Computed values

Compound  Space group  System  Functional  Remark  Result  experiment
SrSn2Ge2  P-3m1  (11-20) surface, 9.6 Å film  MS0  -  density of states within about 0.2 eV of the Fermi level 0.525 states/eV per atom  -
CoPS  Pmn21  (010) surface, 4.4 Å film  DFT-LDA  doubtful  work function 5.4 eV  -
AuSbS2  P-1  -  DFT (PBEsol)  -  bulk modulus 20 GPa  -
Pt6Cu5Al  C2/m  substitutional cobalt impurity at the copper site (site 3 of 3), 1 in 15  r2SCAN meta-GGA  -  density of states within about 0.4 eV of the Fermi level 0.547 states/eV per atom; spin polarisation near the Fermi level -8.18 %; net spin moment of the cell 2.911 μB; largest spin moment on one atom 2.267 μB  -
CdZnS2  Cm  neutral missing cadmium atom (site 2 of 2), 32-atom cell  DFT (PBEsol)  doubtful: the moment doesn't fit the electron count, so bands are partly filled on this k-mesh  net spin moment of the cell 0.822 μB; largest spin moment on one atom 0.129 μB  -
ZrTa2C3  I4/mmm  -  r2SCAN meta-GGA  -  volume 12 Å³ per atom  -
RuIr3O8  Immm  neutral oxygen self-interstitial, 24-atom cell, from the pure elements  DFT (PBEsol)  -  formation energy 3.3 eV  -
Ti6Mo2SiC3  C2  neutral antisite silicon on the carbon sublattice (next to 1 Mo and 5 Ti), 24-atom cell, from the pure elements  DFT (PBEsol)  -  formation energy 1.8 eV  -
GaAl4PSb4(100) surface  Imm2  8.5 Å film  r2SCAN meta-GGA  -  calculated band gap 1.2 eV  -
Ba3RhC3N3  P6_3/m  -  r2SCAN meta-GGA  -  lattice constant a 9.270 Å; lattice constant c 5.818 Å; density 4.548 g/cm³; mean distance to the nearest neighbour 1.755 Å; shortest distance between two atoms 1.226 Å  a = 9.233, c = 5.816 Å (293 K, synchrotron powder diffraction)
CaCu3  R-3m  substitutional hafnium impurity at the calcium site, 1 in 8  r2SCAN meta-GGA  -  density of states within about 0.4 eV of the Fermi level 0.403 states/eV per atom  -
Ta3AlC2  P63/mmc  Ge substituting for C, 1 in 16  PET-OMat-S (machine-learned potential)  -  substitution energy 4.7 eV  -
Ca3MnNiO6  R-3c  neutral O interstitial, 44-atom cell  PBEsol+U  not the ground state  net spin moment of the cell 20 μB; largest spin moment on one atom 2.828 μB  -
tristrontium aluminate (Sr3Al2O6)  I4/mmm  substitutional phosphorus impurity at the oxygen site (next to 2 Al), 1 in 24  HLE17  -  net spin moment of the cell 1 μB; largest spin moment on one atom 0.428 μB  -
Cs3RbCu2P2  Pm  -  r2SCAN meta-GGA  -  lattice constant a 6.349 Å; lattice constant b 6.251 Å; lattice constant c 6.963 Å  -
Ru5Rh7  P2/m  -  TM  -  density of states within about 0.4 eV of the Fermi level 1.063 states/eV per atom  -
Ge2Si10H3  -  freestanding sheet, with F for the outermost H  r2SCAN meta-GGA  -  ionization energy 6.9 eV  -
RhAl3  P6_3/mmc  substitutional nickel impurity at the aluminum site (3-fold site), 1 in 24  r2SCAN meta-GGA  doubtful  substitution energy 0.1 eV  -
Co5Cu3  Fmm2  neutral missing cobalt atom (next to 7 Co and 5 Cu), 32-atom cell  DFT (PBEsol)  -  mean outward shift of the defect site's first shell of neighbours -0.019 Å; largest shift of a host atom 0.053 Å  -
NbRhAu(100) surface  I4mm  8.4 Å film  DFT-LDA  doubtful: it includes the strain energy of another functional's geometry  surface energy 2.8 J/m²  -
Sc2PdAg(110) surface  P4/mmm  14.1 Å film  DFT-LDA  doubtful: it includes the strain energy of another functional's geometry  surface energy 1.3 J/m²  -
CsPbAs(010) surface  R3m  10.9 Å film  HSE06 hybrid DFT  -  surface energy 0.3 J/m²  -
Cs3ReO5  Cmcm  neutral missing oxygen atom (site 2 of 3), 36-atom cell, from the pure elements  r2SCAN meta-GGA  -  formation energy 3.4 eV  -
TaNbNi2  Imma  -  r2SCAN meta-GGA  -  mean distance from Nb to its 14 nearest neighbours 2.876 Å  -